Calculated properties

crystal, space group, method, remark, result, measured
Ag6Mg2B, Fm-3m, DFT-PBEsol, -, ΔHf 0.06 eV atom⁻¹, -
IrLiSe2, P-3m1, DFT-r2SCAN, doubtful: two programs disagree under PBEsol, lattice parameter c 5.770 Å, -
AlBaNaH6, F-43m, LDA (VWN), -, electron effective mass 0.41 m_e, -
B2 IrSc, Pm-3m, OFR2, -, atomic volume 16.4 Å³ per atom, volume 16.48 Å³/atom (diffraction)